First-principles data

With PBEsol, we obtain for KO3Br in #160 (+3.6% biaxial strain in the (0001) plane) (remark: without LO-TO splitting) a highest zone-center phonon frequency of 769 cm-1. In experiments on W (Im-3m), the product of resistivity and mean free path is 10.1 10⁻¹⁶ Ω m² (film, by Fuchs' model, Fuchs-Sondheimer fit of resistivity against thickness). In experiments on unstrained W (Im-3m), the plasma energy is 6.2 eV (295 K, Drude fit) and the plasma energy is 6.41 eV (Drude fit by eye to infrared optical constants). With PBEsol, we obtain for W in Im-3m (+1% biaxial strain in the (111) plane) a density of states within about 0.2 eV of the Fermi level of 0.455 states/eV per atom, a mean Fermi velocity of 8.066 10⁵ m/s, a Drude plasma energy (mean over directions) of 7.660 eV, a Drude plasma energy (in the basal plane) of 7.615 eV, a Drude plasma energy (along c) of 7.749 eV and a resistivity times mean free path, ρλ (mean over directions) of 8.205 10⁻¹⁶ Ω m². Calculations on Ru2RhPt in #99 with PET-MAD-S 1.6 (machine-learned potential) yield a bulk modulus of 258 GPa. With PBEsol, we obtain for ordered Al0.25In0.75Sb in #215 a volume of 33.2 Å³/atom. Experiment gives unstrained GaAs (zincblende, F-43m) a band gap of 1.4 eV. With PBEsol, we obtain for gallium arsenide (-2.4% uniaxial strain along [110]) a computed smallest direct gap of 0.304 eV. With PET-OMat-S+D3(BJ) (machine-learned potential), we obtain for GeSSe in #156 a formation energy of -0.24 eV/atom. Calculations on Cd2BeSeTe2 in #119 with PBEsol yield a bulk modulus of 51 GPa. Calculations on Ca2PBr in #166 with PBEsol yield a density of 3.025 g/cm³, a mean distance to the nearest neighbour of 2.892 Å, a lattice constant a of 4.179 Å, a lattice constant c of 20.80 Å and a mean distance from the Br site to its 6 nearest neighbours of 3.160 Å. Measurements on unstrained KTaO3 (perovskite, Pm-3m) find a band gap of 3.6 eV. Calculations on perovskite KTO (-3% uniaxial strain along [001]) with PBEsol yield a computed band gap of 2.06 eV. In the lab, Ca2ZnN2 (I4/mmm) shows a volume of 16.26 Å³/atom (diffraction). Calculations on Ca2ZnN2 in #139 with PET-OMAD-S (machine-learned potential) yield a volume of 15.6 Å³/atom. Experiment gives ZnO (P63mc) a band gap of 3.4 eV (0 K). Calculations on zinc oxide with PBEsol yield a computed smallest direct gap of 0.722 eV. In experiments on unstrained ZnS (P63mc), the electron mass is 0.28 m_e (experimental value quoted from Madelung's 1992 compilation). With PBEsol+D3, we obtain for wurtzite zinc sulphide (-1% biaxial strain in the (0001) plane) a mean electron effective mass of 0.18 m_e. Calculations on yttrium nitride in #225 (on the lattice of ScN) with PBEsol (remark: doubtful) yield a density of states within about 0.2 eV of the Fermi level of 0.049 states/eV per atom. Calculations on ordered Sc0.5In0.5N in #160 (at 10 GPa) with LDA yield a hole mass (harmonic mean over directions) of 0.965 m_e. Calculations on Ga4P3As in R3m with LDA yield a volume of 20.2 Å³/atom. Measurements on CuInO2 (3-layer polytype, R-3m) at ambient pressure find a highest zone-centre phonon of 678 cm⁻¹ (powder, Raman). Calculations on delafossite copper indium oxide in #166 (at 3 GPa) with PBE (remark: without LO-TO splitting) yield a highest zone-center phonon frequency of 646 cm-1. Calculations on TiAgCuAl in #99 with MACE-MPA-0 (machine-learned potential) yield a shear modulus (Hill average) of 49.41 GPa, a Young's modulus (Hill average) of 130.4 GPa, an elastic constant C11 of 171.6 GPa, an elastic constant C12 of 86.43 GPa, an elastic constant C13 of 105.8 GPa and an elastic constant C33 of 145.8 GPa. With PET-MAD-S 1.6 (machine-learned potential), we obtain for NbSiC2 in #156 a volume of 12.3 Å³/atom. With MACE-MPA-0 (machine-learned potential), we obtain for RhAgCu2 in #123 (on the lattice of NiAgCu2) (remark: without LO-TO splitting) a highest zone-center phonon frequency of 253 cm-1. With PBEsol, we obtain for L21 HfNi2Al a density of states within about 0.2 eV of the Fermi level of 0.711 states/eV per atom, a mean Fermi velocity of 3.928 10⁵ m/s, a shear modulus (Hill average) of 52.71 GPa, a Young's modulus (Hill average) of 143.7 GPa, an elastic constant C11 of 237.5 GPa and an elastic constant C12 of 143.1 GPa. With r2SCAN, we obtain for HfNbN in #156 (on the lattice of HfMoN) a phonon-limited resistivity at 300 K of 25.9 μΩ cm. Calculations on GaAlN2 in P4/mmm (+2.4% biaxial strain in the (001) plane, other dimensions held) with HSE06@PBE yield a computed smallest direct gap of 2.783 eV. With PBEsol, we obtain for CaCP2 in #166 an elastic constant C44 of -1.91 GPa. With PBEsol, we obtain for B11 TiAg in #129 (+1.5% biaxial strain in the (001) plane) a density of states within about 0.2 eV of the Fermi level of 0.431 states/eV per atom, a Drude plasma energy (mean over directions) of 4.175 eV, a Drude plasma energy (in the basal plane) of 4.606 eV, a Drude plasma energy (along c) of 3.139 eV, a resistivity times mean free path, ρλ (mean over directions) of 19.33 10⁻¹⁶ Ω m² and a resistivity times mean free path, ρλ (in the basal plane) of 16.72 10⁻¹⁶ Ω m². In the lab, PdCd (P4/mmm) shows a volume of 16.64 Å³/atom (diffraction). With r2SCAN, we obtain for L10 PdCd a volume of 17.0 Å³/atom. In experiments on TiGa3 (I4/mmm), the volume is 15.67 Å³/atom (diffraction). Calculations on D022-TiGa3 with r2SCAN yield a volume of 15.4 Å³/atom. In the lab, BP (F-43m) shows a = 4.537 Å (zinc blende) and a density of 2.97 g/cm³ (cubic). With PBEsol, we obtain for zinc blende boron phosphide a lattice constant a of 4.521 Å, a density of 3.003 g/cm³, a mean distance to the nearest neighbour of 1.958 Å and a mean distance from P to its 4 nearest neighbours of 1.958 Å. Calculations on Ga3N2P in #44 with PET-OMAD-S (machine-learned potential) yield a formation energy of -0.39 eV/atom. Measurements on unstrained Sn (α (grey tin), cubic, Fd-3m) find a density of 5769 kg/m³, or 5.769 g/cm³. Calculations on α-Sn in Fd-3m (+1% biaxial strain in the (001) plane) with PBEsol yield a density of 5.609 g/cm³, a mean distance to the nearest neighbour of 2.837 Å, a shortest distance from Sn to its first shell of neighbours of 2.837 Å and a longest distance from Sn to its first shell of neighbours of 2.837 Å. With MACE-MPA-0 (machine-learned potential), we obtain for TiRu3Nb2 in #164 a formation energy of -0.36 eV/atom. With PBEsol, we obtain for TiTaC2 in #123 a density of states within about 0.2 eV of the Fermi level of 0.294 states/eV per atom, a mean Fermi velocity of 6.990 10⁵ m/s, a shear modulus (Hill average) of 228.8 GPa, a Young's modulus (Hill average) of 550.3 GPa, an elastic constant C11 of 602.3 GPa and an elastic constant C12 of 205.2 GPa. With PBEsol, we obtain for TiPd2 in #139 a formation energy of -0.64 eV/atom.